DFT results

Q: What does r2SCAN meta-GGA give for VZr₂Se₆ (P3̄1m, no. 162)?
A: The net magnetization is 0.13 μB per atom.

Q: What does r2SCAN meta-GGA give for AlB₃As₄ (R3m, no. 160) (external pressure of 5 GPa)?
A: The lattice parameter along the a axis is 3.473 Å, the c lattice constant is 34.92 Å, the theoretical density is 4.904 g/cc, the average nearest-neighbor distance is 2.087 Å, the shortest As nearest-neighbour distance is 2.048 Å and the maximum first-shell bond length around arsenic is 2.284 Å.

Q: What does r2SCAN meta-GGA give for FeCo₂Ga₃ (P4/mmm, no. 123) (remark: doubtful: it relaxed to a cell whose proportions differ from the given one's by over 8%)?
A: The volume is 12.0 A^3/atom.

Q: What does r2SCAN meta-GGA give for cubic perovskite potassium tantalum oxide?
A: The theoretical Eg (direct) is 3.265 eV.
Measurements on it find a smallest direct gap of 4.15 eV (295 K, spectroscopic ellipsometry).

Task: estimate the LAK result for HfTaV2Ge2 (P4mm).
Answer: ΔHf -0.53 eV/atom

Task: estimate the HSE06 hybrid DFT result for BeZn3Te4 (P-4m2) (-1.2% biaxial strain in the (100) plane).
Answer: theoretical band gap 2.60 eV

Q: What does MACE-MPA-0 (machine-learned potential) give for dimolybdenum nitride (Mo₂N) (R3̄m, no. 166)?
A: The volume is 11.9 A^3/atom.
When Mo2N (I41/amd) is measured, the volume is 11.76 Å³/atom (diffraction).

Q: What does HSE06 hybrid DFT give for Ba₂Rh₂Si₃Ge₃ (C2, no. 5) (uniaxially strained by -1.5% along [001])?
A: The theoretical band gap is 0.00 eV.